1. trigonal ScCuS₂ in #156, ε_[0001] = +1.6%, uniaxial: rev-vdW-DF2 harmonic mean of the directional hole effective masses 0.482 m0, strain energy 1.690 meV atom⁻¹, longitudinal stress in uniaxial tension (+) or compression (−) 1.910 GPa
2. villiaumite (NaF), at 6 GPa: HSE06@PBE theoretical energy gap 9.1 eV [lab value: NaF (Fm-3m) at ambient pressure: band gap = 11.9 eV]
3. α-Sc: PW91 atomic volume 24 Å³/atom [lab value: volume = 25.00 Å³/atom (diffraction)]
4. tetragonal AgZn₂ in #140: DFT (PBE) ΔHf 0.2 eV/atom
5. rhombohedral ordered Cd₀.₅Hg₀.₅Te in #160: DFT (PBEsol) (remark: without LO-TO splitting) highest-frequency Γ mode without LO–TO splitting 144 cm^-1
6. cubic ZnO in #216, +4.5% biaxial (111) strain at constant perpendicular cell length: PBE+D3 strain energy 43.01 meV atom⁻¹, mean in-plane normal stress in the tension-positive convention 11.41 GPa
7. rock-salt BaTe, +1% isotropic strain within the (110) plane: DFT (PBEsol) harmonic mean of the directional hole effective masses 0.367 m0, arithmetic mean of the Voigt and Reuss shear moduli 17.47 GPa, VRH-averaged elastic modulus E 43.99 GPa, strain energy 1.409 meV atom⁻¹, mean in-plane normal stress in the tension-positive convention 0.576 GPa
8. wurtzite AlN, +2% biaxial (0001) strain at constant perpendicular cell length: DFT-LDA harmonic mean of the directional hole effective masses 0.658 m0, strain energy 13.02 meV atom⁻¹, mean in-plane normal stress in the tension-positive convention 9.917 GPa
9. trigonal ordered Ga₀.₅Al₀.₅As in #156: GFN1-xTB (tight binding) atomic volume 23 Å³/atom
10. SrLa3 in Pm-3m: PET-OMAD-S (machine-learned potential) transverse elastic wave velocity in the polycrystal 1.149 km s⁻¹, θD^el 114.9 K
11. tetragonal TiAgAl in #107: EAM (force field) (remark: doubtful: it relaxed to a cell whose proportions differ from the given one's by over 8%) lowest ω_opt(Γ) (< 0 if imaginary) 107.9 cm^-1
12. rhombohedral NaN₃ in #166, at 10 GPa: DFT-LDA electron effective mass 1.31 m0